According to GGA-PBEsol, K3H2F in P-3m1 has an electron band mass of 0.55 m_0.
At the r²SCAN level, Al4N3P in P3m1 (at 6 GPa) shows a ΔV/V$_0$ of -3.482 %.
At the SevenNet-l3i5+D3(BJ) (machine-learned potential) level, Hg2Zn3Se4Te in R3m (+0.5% biaxial strain in the (0001) plane) (remark: without LO-TO splitting) shows a top zone-centre optical mode of 214 cm-1.
At the LDA level, Ni2 Sn1 in P4/nmm shows an electronic density of states near the Fermi level (within about 0.2 eV) of 0.517 states/eV per atom.
At the rVV10 level, ordered SnS$_{0.5}$Se$_{0.5}$Te in P3m1 (+2% biaxial strain in the (0001) plane) (remark: doubtful: it relaxed to a cell whose proportions differ from the given one's by over 8%) shows a lowest zone-center optical phonon frequency (negative if imaginary) of 16.11 cm-1.
According to AM05, ordered GeS$_{0.5}$Te$_{0.5}$ in Cm has a calculated bandgap energy of 0.44 eV.
According to LDA, Al3 As1 P2 in I$\bar{4}$m2 (-0.5% biaxial strain in the (110) plane) has an average volume per atom of 20.7 Å^3/atom.
According to GGA-PBEsol, Nb3 Pb1 in Cmcm has a lowest zone-center optical phonon frequency (negative if imaginary) of -133.6 cm-1.
At the GGA-PBEsol level, Co2MnAl in P4/mmm shows a C12 of 76.14 GPa, a C13 of 164.0 GPa, a C33 of 308.7 GPa, a C44 of 168.5 GPa, a largest single-site spin moment (m$_{max}$) of 2.692 μ_B and a Poisson's ratio (Hill) of 0.266.
At the r²SCAN level, Ba1 N2 Sr1 Zn1 in I4mm (remark: doubtful: two programs disagree under PBEsol) shows an electron band mass of 0.77 m_0.
At the PET-OMat-S (machine-learned potential) level, tetragonal silver gallium disulfide (-1.5% biaxial strain in the (110) plane) shows a lowest zone-center optical phonon frequency (negative if imaginary) of 30.00 cm-1.
According to r2SCAN+rVV10, Cu4 Ti3 in I4/mmm has an average volume per atom of 13.6 Å^3/atom. In experiments on it, the volume is 13.86 Å³/atom (diffraction).
At the GGA-PBEsol level, Ga1 Ge1 Sr1 Zn2 in Imm2 shows an electronic density of states near the Fermi level (within about 0.2 eV) of 0.217 states/eV per atom, a Voigt–Reuss–Hill shear modulus of 39.90 GPa, a polycrystalline Young's modulus (Hill) of 98.12 GPa, a direction-averaged Drude plasma frequency of 4.501 eV, a mean ρ$_0$ × λ over crystal directions of 21.61 10⁻¹⁶ Ω m² and a Poisson's ratio (Hill) of 0.229.
According to HSE, CoB2 in Pmmn has a lowest zone-center optical phonon frequency (negative if imaginary) of 55.10 cm-1.
At the GGA-PBEsol level, Ag2ZnSiO4 in Pc shows a calculated bandgap energy of 0.56 eV.
According to r²SCAN, burnt lime in Cmcm has an E − E$_{rocksalt}$ of 96.10 meV/atom.
According to PET-MAD-S 1.6 (machine-learned potential), ordered K$_{0.4}$Na$_{0.6}$H in C2/m (remark: without LO-TO splitting) has a top zone-centre optical mode of 917 cm-1.
According to HSE, W5Mo3 in P-4m2 (remark: doubtful) has an electronic density of states near the Fermi level (within about 0.2 eV) of 0.280 states/eV per atom.
According to MACE-MPA-0 (machine-learned potential), CsNbO3 in R3m (remark: doubtful: the cell is unstable against strain in DFT) has a C11 of 125.3 GPa, a C12 of 41.35 GPa, a C13 of 10.82 GPa, a C33 of 146.4 GPa and a C44 of 6.68 GPa.
At the HSE level, ordered Mg$_{0.75}$Hg$_{0.25}$S in Cmmm shows an average volume per atom of 18.5 Å^3/atom.
According to r²SCAN, Co2RhNi3Cd6 in Immm has a net spin moment of 0.29 Bohr magnetons per atom.
According to mBJ, Ge1 La1 N1 O2 in Imma (remark: doubtful) has a directionally averaged hole effective mass (harmonic mean) of 1.345 m_0.
According to GGA-PBEsol, Na1 Rh1 S2 in P$\bar{3}$m1 (+1% uniaxial strain along [11-20]) (remark: doubtful) has a relative permittivity ε$_r$ (electronic contribution, averaged over directions) of 11.51 and a long-wavelength refractive index n$_∞$ averaged over polarisation directions of 3.393.
At the GGA-PBEsol level, MgZn4S5 in I-4m2 shows a C13 of 61.52 GPa, a C33 of 100.2 GPa, a C44 of 39.40 GPa, a Poisson's ratio (Hill) of 0.323, an isotropic aggregate V$_P$ of 5.517 km s⁻¹ and a transverse sound velocity v$_t$ of the polycrystalline aggregate of 2.820 km s⁻¹.